First-principles data

Crystal & Space group & Case & Functional & Remark & Result & measured \\
\hline
V4CN3 & No. 47 & - & LDA & - & density of states within about 0.2 eV of the Fermi energy 0.736 states/eV per atom & - \\
NiFe & No. 166 & (0001)-plane biaxial strain: +1.5%, cell clamped out of plane & PBEsol & - & density of states within about 0.2 eV of the Fermi energy 0.908 states/eV per atom; mean Fermi speed 3.415 10⁵ m/s; spin polarization P close to the Fermi level -57.87 %; largest local spin magnetic moment μ_spin 2.473 μB; avg. in-plane stress (+ = tension) 6.583 GPa & unstrained NiFe (alloy, Fm-3m): ordered moment 2.6 μB (for Fe, neutron diffuse scattering) \\
B2 AlRu & - & - & MS2 & - & density of states within about 0.2 eV of the Fermi energy 0.784 states/eV per atom; mean Fermi speed 5.584 10⁵ m/s & - \\
NbWMo5 & No. 42 & - & PBE & - & density of states within about 0.2 eV of the Fermi energy 0.525 states/eV per atom & - \\
PtPdSi2 & No. 26 & under biaxial strain of +1.2% in the (010) plane & r²SCAN & - & density of states within about 0.2 eV of the Fermi energy 0.235 states/eV per atom; E_strain 3.502 meV atom⁻¹; avg. in-plane stress (+ = tension) 2.957 GPa & - \\
CuO & No. 131 & under biaxial strain of -3% in the (001) plane & PBE & - & density of states within about 0.2 eV of the Fermi energy 0.590 states/eV per atom; mean Fermi speed 2.797 10⁵ m/s; E_strain 14.98 meV atom⁻¹ & - \\
W4Cr3 & No. 12 & - & r²SCAN & - & density of states within about 0.2 eV of the Fermi energy 0.575 states/eV per atom & - \\
MnNiP & No. 189 & under biaxial strain of -1.2% in the (0001) plane & LDA & - & density of states within about 0.2 eV of the Fermi energy 0.850 states/eV per atom; spin polarization P close to the Fermi level -21.00 %; largest local spin magnetic moment μ_spin 1.810 μB; E_strain 3.044 meV atom⁻¹; avg. in-plane stress (+ = tension) -3.153 GPa & - \\
IrAl3Cu2 & No. 99 & pressure: 1.5 GPa & PBE & - & density of states within about 0.2 eV of the Fermi energy 0.385 states/eV per atom & - \\
ε-TiH2 & I4/mmm & +1% biaxial strain in the (110) plane, other dimensions held & PBEsol & - & density of states within about 0.2 eV of the Fermi energy 0.405 states/eV per atom; mean Fermi speed 2.297 10⁵ m/s; E_strain 1.160 meV atom⁻¹; avg. in-plane stress (+ = tension) 2.904 GPa & - \\
B2 TiNi & No. 221 & - & PBEsol & - & density of states within about 0.2 eV of the Fermi energy 1.365 states/eV per atom; mean Fermi speed 3.464 10⁵ m/s & - \\
Ni2AgSn & No. 225 & - & PBEsol & - & density of states within about 0.2 eV of the Fermi energy 0.545 states/eV per atom; mean Fermi speed 6.369 10⁵ m/s; polycrystalline shear modulus in the Voigt-Reuss-Hill approximation 35.25 GPa; Hill-averaged Young's modulus 98.45 GPa; C11 169.1 GPa; C12 153.3 GPa & - \\
NbWS3Se & P3m1 & +2% biaxial strain in the (0001) plane & GFN1-xTB (tight binding) & - & density of states within about 0.2 eV of the Fermi energy 0.778 states/eV per atom; E_strain 7.491 meV atom⁻¹; avg. in-plane stress (+ = tension) 3.261 GPa & - \\
Co2B & I4/mcm & - & LDA (VWN) & - & density of states within about 0.2 eV of the Fermi energy 1.085 states/eV per atom; spin polarization P close to the Fermi level -46.92 %; largest local spin magnetic moment μ_spin 0.783 μB & ordered moment 0.76 μB (tetragonal I4/mcm, for Co, magnetization) \\
CuNi3In2 & No. 187 & (0001)-plane biaxial strain: +1%, cell clamped out of plane & PBE & doubtful & density of states within about 0.2 eV of the Fermi energy 0.488 states/eV per atom & - \\
In2GaAlSe6 & No. 146 & ε_[11-20] = -1.5%, uniaxial & r²SCAN & doubtful: the k-mesh, or the interpolation on it, may be too coarse & density of states within about 0.2 eV of the Fermi energy 0.008 states/eV per atom & - \\
NdRuO3 & No. 221 & - & TPSS & - & density of states within about 0.2 eV of the Fermi energy 1.489 states/eV per atom; spin polarization P close to the Fermi level 88.55 %; largest local spin magnetic moment μ_spin 3.069 μB & - \\
HfTaS2Te2 & - & sheet, +0.5% biaxial strain in its plane & PBEsol & - & density of states within about 0.2 eV of the Fermi energy 0.516 states/eV per atom; E_strain 0.210 meV atom⁻¹; average in-plane stress σ2D (+ tensile, − compressive) 0.391 N/m & - \\
PtNiGeSi & No. 4 & ε_[100] = -0.75%, uniaxial & PBE & - & density of states within about 0.2 eV of the Fermi energy 0.420 states/eV per atom; E_strain 0.240 meV atom⁻¹; uniaxial stress σ (positive in tension) -0.630 GPa & - \\
WN & No. 186 & sheared by +3% between the [0001] and [1-100] axes & PBEsol & - & density of states within about 0.2 eV of the Fermi energy 0.673 states/eV per atom; mean Fermi speed 3.877 10⁵ m/s; E_strain 2.094 meV atom⁻¹; stress in shear 1.875 GPa & - \\
PtCu3Sn4 & No. 10 & under biaxial strain of +1% in the (010) plane & vdW-DF-cx & - & density of states within about 0.2 eV of the Fermi energy 0.368 states/eV per atom & - \\
CuI & No. 225 & - & PBE+D3(BJ) & doubtful & density of states within about 0.2 eV of the Fermi energy 0.262 states/eV per atom & - \\
CoCu3Al3 & Imm2 & - & PBE & - & density of states within about 0.2 eV of the Fermi energy 0.390 states/eV per atom & - \\
SbTe4 & No. 124 & constrained to the NbTe4 lattice & PBE & doubtful & density of states within about 0.2 eV of the Fermi energy 0.691 states/eV per atom & - \\